DFT results

formula, space group, case, method, remark, result, experiment
(110)-oriented Al2GeTe surface, I-42d, 14.8 Å film, DFT-PBEsol, -, surface energy σ 0.66 J/m2, -
Ba4Sn3O10 (barium tin oxide), I4/mmm, -, r²SCAN+rVV10, -, calculated largest spacing between adjacent energy levels near the Fermi level 2.191 eV; calculated HOMO-LUMO gap 2.191 eV, -
Sn2GeSi9, P1, "P substituting for Sn (next to 2 Ge and 2 Si), 1 in 4", SG4, doubtful: it includes the strain energy of another functional's geometry, substitutional energy -0.13 eV, -
SrPdP (strontium palladium phosphide), I4_1md, "(100) face, 10.5 Å film", DFT (LDA), doubtful: it includes the strain energy of another functional's geometry, surface energy σ 1.31 J/m2, -
intermetallic RuPt2NiAl4, I4/mmm, "Au_Ni, 1 in 4", DFT-r2SCAN, -, lattice parameter a 5.799 Å; c lattice constant 6.511 Å; average bond length at the dopant site (14 nearest neighbors) 2.854 Å; relative variation of the volume per atom 1.635 %, -
CaPb2Te3 (calcium lead telluride), P-3m1, -, DFT-PBEsol, without LO-TO splitting, top zone-centre optical mode 180 cm⁻¹, -
(101)-oriented intermetallic Hf5AlPb2 surface, I4/mcm, 12.3 Å film, DFT-HSE06, -, electron work function 3.69 eV, -
intermetallic Y3Cu2, Cmmm, -, DFT-r2SCAN, -, average volume per atom 24.2 Å³ per atom, -
Bi2OS2, P4/nmm, -, HSE06+SOC, -, calculated largest spacing between adjacent energy levels near the Fermi level 1.006 eV; calculated HOMO-LUMO gap 1.006 eV, "band gap = 0.99 eV (tetragonal layered, CeOBiS2 type, powder, diffuse reflectance)"
K2CdCl4, C2/m, -, DFT-HSE06, -, calculated largest spacing between adjacent energy levels near the Fermi level 4.997 eV; calculated HOMO-LUMO gap 4.997 eV, -
intermetallic Cu6Zn6In, C2/m, "neutral V_Cu (site 2 of 2), 26-atom cell", r²SCAN+SOC, -, average DOS within approximately ±0.4 eV of the Fermi level 0.247 states/eV per atom, -
Cd5SSe4, I-4m2, -, DFT-PBEsol, -, incompressibility 54 GPa, -